Calculated properties

At the MACE-MPA-0+D3(BJ) (machine-learned potential) level, BN [F-43m] shows an average volume per atom of 5.9 Å^3/atom. When it is measured, the volume is 5.91 Å³/atom (diffraction).
According to DFT (r2SCAN), orthorhombic hafnia [Pca21] (external pressure of 2.5 GPa) has an average volume per atom of 10.9 Å^3/atom. Experimentally, HfO2 (P21/c) at ambient pressure has a volume of 11.53 Å³/atom (diffraction).
At the HSE06@PBE level, KMgP [P4/nmm] (-4.5% biaxial strain in the (110) plane) shows a calculated energy band gap of 2.79 eV.
At the MACE-MPA-0 (machine-learned potential) level, monoclinic IrPtNi2Si4 [Pm] (-1% [001] uniaxial strain) shows an E(ε) − E(0) of 0.577 meV per atom and a uniaxial stress (tension positive) of -1.331 GPa.
According to DFT (LDA), CoPdSi2 [P21] (+2.4% uniaxial strain along [100]) has an electronic DOS in a window of about ±0.2 eV centered on the Fermi energy of 0.408 states/eV per atom, an E(ε) − E(0) of 3.122 meV per atom and a uniaxial stress (tension positive) of 3.305 GPa.
At the DFT (LDA) level, infinite-layer CaCuO2 shows an electronic DOS in a window of about ±0.2 eV centered on the Fermi energy of 0.184 states/eV per atom and a Fermi-surface average of v_F of 6.503 10⁵ m/s.
At the DFT (PBE) level, ZrCoH3 [Cmcm] (spins ferromagnetic) shows a total magnetic moment per atom of 0.12 μB/atom.
At the DFT (PBE) level, trigonal Zn3Si2GeN6 [P31m] (-0.8% [11-20] uniaxial strain) shows an average Poisson strain of 0.206 %.
At the DFT (PBE) level, tetragonal Ti2ZnN2 [P4mm] shows an electronic DOS in a window of about ±0.2 eV centered on the Fermi energy of 0.508 states/eV per atom.
At the DFT (PBEsol) level, orthorhombic In5AlAs6 [Immm] shows an electronic DOS in a window of about ±0.4 eV centered on the Fermi energy of 0.421 states/eV per atom.
At the SevenNet-l3i5 (machine-learned potential) level, VWN2 [P4/mmm] shows an average volume per atom of 9.6 Å^3/atom.
At the DFT (PBEsol) level, rutile nickel(II) fluoride [P42/mnm] (under biaxial strain of +0.8% in the (001) plane) shows a directionally averaged hole effective mass (harmonic mean) of 5.967 m_0, a largest local spin magnetic moment μ_spin of 1.565 μB, an E(ε) − E(0) of 0.786 meV per atom and a half-trace of the in-plane stress tensor (compression negative) of 1.347 GPa. In experiments on unstrained NiF2 (rutile with small orthorhombic distortion below TN, P42/mnm), the ordered moment is 1.96 μB (single crystal, for Ni, 10 K, high-energy nonresonant magnetic x-ray diffraction).